First-principles data

Within rMS-RPBEl, Sn<sub>3</sub>S [Pmm2] is found to have an average volume per atom of 27.3 Å^3/atom.
Within AM05, Ti<sub>2</sub>GaAl<sub>3</sub> [R-3m] is found to have an average volume per atom of 15.5 Å^3/atom.
L21 TiCu<sub>2</sub>Al was studied in r²SCAN, where its average volume per atom equals 13.4 Å^3/atom. In the lab, it shows a volume of 13.66 Å³/atom (diffraction).
ordered GeS₀.₂₅Se₀.₂₅Te₀.₅ [Fmm2] was studied in vdW-DF-cx, where its average volume per atom equals 25.2 Å^3/atom.
Sb<sub>2</sub>O<sub>5</sub> [C2/c] was studied in GGA-PBEsol, where its average volume per atom equals 11.7 Å^3/atom. When Sb2O5 (C2/c) is measured, the volume is 11.37 Å³/atom (diffraction).
Within GGA-PBEsol, Ti2Pt6B [Fm-3m] is found to have an average volume per atom of 14.4 Å^3/atom.
NbW [Amm2] (uniaxial strain ∥ [001]: -1.6%) was studied in MACE-MPA-0 (machine-learned potential), where its average volume per atom equals 17.0 Å^3/atom.
Within HSE, ScMnCl<sub>5</sub> [C2/c] is found to have an average volume per atom of 29.2 Å^3/atom.
Within PET-OMat-S (machine-learned potential), Lu<sub>3</sub>CAs [Cmcm] is found to have an average volume per atom of 20.2 Å^3/atom.
InHf5N4 [C2/m] was studied in PET-OMat-S (machine-learned potential), where its average volume per atom equals 14.3 Å^3/atom.
PbZn<sub>3</sub>SSe<sub>3</sub> [P3m1] was studied in GGA-PBEsol, where its average volume per atom equals 24.6 Å^3/atom.
Within GGA-PBEsol, PbTiS<sub>3</sub> [Pm-3m] is found to have an average volume per atom of 20.8 Å^3/atom.
Within HSE06+D3, Bi2Se3 [C2/m] (at 3 GPa) is found to have an average volume per atom of 26.1 Å^3/atom. When Bi2Se3 (R-3m) at ambient pressure is measured, the volume is 28.38 Å³/atom (diffraction).
BaSrMnSbO<sub>6</sub> [F-43m] was studied in r²SCAN, where its average volume per atom equals 12.9 Å^3/atom.
SiGeO4 [Cmmm] was studied in rigid-ion Morse (force field), where its average volume per atom equals 8.9 Å^3/atom.
Ta<sub>6</sub>Pt<sub>7</sub> [R-3m] was studied in r²SCAN, where its average volume per atom equals 16.5 Å^3/atom.